Calculated properties

[GGA-PBE] PtBaP in P213: density of electronic states g(E) within roughly 0.4 eV on either side of the Fermi level = 0.412 states/eV per atom
[PBE+D3(BJ)] WTaSe4 in P-6m2, Bi-for-Se substitution (next to 3 Ta), doped with 6.25% bismuth: density of electronic states g(E) within roughly 0.4 eV on either side of the Fermi level = 0.309 states/eV per atom
[r²SCAN] MoTiP2 in Imm2, As-for-P substitution (next to 4 Mo and 2 Ti), on 1 of 18 sublattice sites: density of electronic states g(E) within roughly 0.4 eV on either side of the Fermi level = 0.280 states/eV per atom
[GGA-PBEsol] bcc iron in Im-3m, neutral H interstitial defect, calculated in a cell of 32 atoms: density of electronic states g(E) within roughly 0.4 eV on either side of the Fermi level = 0.889 states/eV per atom, spin polarization near E_F = 32.53 %, total spin moment per cell = 68.01 μB
[r²SCAN] Al6NbTa in C2/m, neutral vacant Al site (next to 8 Al, 3 Nb and 1 Ta), calculated in a cell of 24 atoms: density of electronic states g(E) within roughly 0.4 eV on either side of the Fermi level = 0.365 states/eV per atom
[r²SCAN] Sn3PdAu2 in P-3m1: density of electronic states g(E) within roughly 0.4 eV on either side of the Fermi level = 0.357 states/eV per atom
[r²SCAN] NbTaCN in P3m1, Se-for-N substitution, doped with 25% selenium (remark: doubtful: the average over energy may be far from the value at the Fermi level itself, and can even change the other way): density of electronic states g(E) within roughly 0.4 eV on either side of the Fermi level = 0.440 states/eV per atom
[SCAN] Zn2MgLiCaBa in Pm: density of electronic states g(E) within roughly 0.4 eV on either side of the Fermi level = 0.621 states/eV per atom
[r²SCAN] yttrium hexaboride (YB6) in Pm-3m, neutral B interstitial, calculated in a cell of 28 atoms: density of electronic states g(E) within roughly 0.4 eV on either side of the Fermi level = 0.092 states/eV per atom
[vdW-DF-cx] Zr4HfN5 in C2/m: density of electronic states g(E) within roughly 0.4 eV on either side of the Fermi level = 0.338 states/eV per atom
[r²SCAN] Al6ThLu in P-6m2, neutral B interstitial defect, calculated in a cell of 24 atoms: density of electronic states g(E) within roughly 0.4 eV on either side of the Fermi level = 0.362 states/eV per atom
[r²SCAN] covellite CuS in P63/mmc, neutral Cu vacancy (3-fold site), 36-atom cell: density of electronic states g(E) within roughly 0.4 eV on either side of the Fermi level = 0.382 states/eV per atom
[PBE+D3(BJ)] Ga4S3Te3 in Cm: density of electronic states g(E) within roughly 0.4 eV on either side of the Fermi level = 0.265 states/eV per atom
[MS2] MoSeTe in Pm, Sb-for-Mo substitution (next to 2 Mo, 2 Se and 4 Te), doped with 25% antimony: density of electronic states g(E) within roughly 0.4 eV on either side of the Fermi level = 0.444 states/eV per atom
[GGA-PBE] InAg in P-6m2: density of electronic states g(E) within roughly 0.4 eV on either side of the Fermi level = 0.319 states/eV per atom
[GGA-PBE] CSi7 in P-4m2, neutral vacant C site, calculated in a cell of 32 atoms: density of electronic states g(E) within roughly 0.4 eV on either side of the Fermi level = 0.103 states/eV per atom
[SCAN] Al5Ta3 in P4/mmm, Si-for-Al substitution (next to 8 Al and 4 Ta), doped with 5% silicon: density of electronic states g(E) within roughly 0.4 eV on either side of the Fermi level = 0.423 states/eV per atom
[GGA-PBEsol] TiHfN2 in P4/mmm, at a (001) biaxial strain of +2%: density of electronic states g(E) within roughly 0.4 eV on either side of the Fermi level = 0.407 states/eV per atom
[optB88-vdW] PtNi3Si4 in Pm: density of electronic states g(E) within roughly 0.4 eV on either side of the Fermi level = 0.294 states/eV per atom
[GGA-PBE] Al3Ag2Ni in P4/mmm: density of electronic states g(E) within roughly 0.4 eV on either side of the Fermi level = 0.282 states/eV per atom
[LAK] TaBiN2S in P-6m2, neutral vacant Bi site, calculated in a cell of 30 atoms: density of electronic states g(E) within roughly 0.4 eV on either side of the Fermi level = 0.289 states/eV per atom
[LDA] hexagonal vanadium diboride, Fe-for-vanadium substitution, on 1 of 8 sublattice sites: density of electronic states g(E) within roughly 0.4 eV on either side of the Fermi level = 0.448 states/eV per atom, spin polarization near E_F = 4.37 %, total spin moment per cell = 2.171 μB, largest on-site spin moment = 1.638 μB
[GGA-PBE] Zr3HfC3N in C2/m: density of electronic states g(E) within roughly 0.4 eV on either side of the Fermi level = 0.202 states/eV per atom, energy of mixing ΔE_mix (reference states: HfZr3N4 and HfZr3C4, both in space group I4/mmm) = -46.81 meV per atom
[GGA-PBE] Fe2N in Pbcn: density of electronic states g(E) within roughly 0.4 eV on either side of the Fermi level = 1.019 states/eV per atom, spin polarization near E_F = -50.87 %, largest on-site spin moment = 1.530 μB [experimental value: ordered moment = 0.06 μB (for Fe, average moment per Fe)]
[r²SCAN] Si2GeSn in P3m1: density of electronic states g(E) within roughly 0.4 eV on either side of the Fermi level = 0.046 states/eV per atom
[GGA-PBEsol] Al4CuRu in I422, neutral Ru antisite on the Cu site, calculated in a cell of 24 atoms: density of electronic states g(E) within roughly 0.4 eV on either side of the Fermi level = 0.494 states/eV per atom
[SCAN] Ga3AsSb2 in P3m1 (remark: doubtful): density of electronic states g(E) within roughly 0.4 eV on either side of the Fermi level = 0.049 states/eV per atom
[LDA] AlGa3N3As in P3m1, neutral vacant Ga site (next to 3 N), calculated in a cell of 32 atoms: density of electronic states g(E) within roughly 0.4 eV on either side of the Fermi level = 0.146 states/eV per atom
[LDA] NbHfO4 in P-4m2, Y-for-Hf substitution, on 1 of 4 sublattice sites (remark: doubtful): density of electronic states g(E) within roughly 0.4 eV on either side of the Fermi level = 0.391 states/eV per atom
[LDA] RuZrSrBaO6 in Pmmm: density of electronic states g(E) within roughly 0.4 eV on either side of the Fermi level = 0.424 states/eV per atom, spin polarization near E_F = -1.94 %, largest on-site spin moment = 0.262 μB
[GGA-PBEsol] GeSi2C2Sn in P3m1, Ga-for-Si substitution (next to 4 Ge), doped with 25% gallium: density of electronic states g(E) within roughly 0.4 eV on either side of the Fermi level = 0.161 states/eV per atom
[GGA-PBE] beta-tin in I41/amd: density of electronic states g(E) within roughly 0.4 eV on either side of the Fermi level = 0.493 states/eV per atom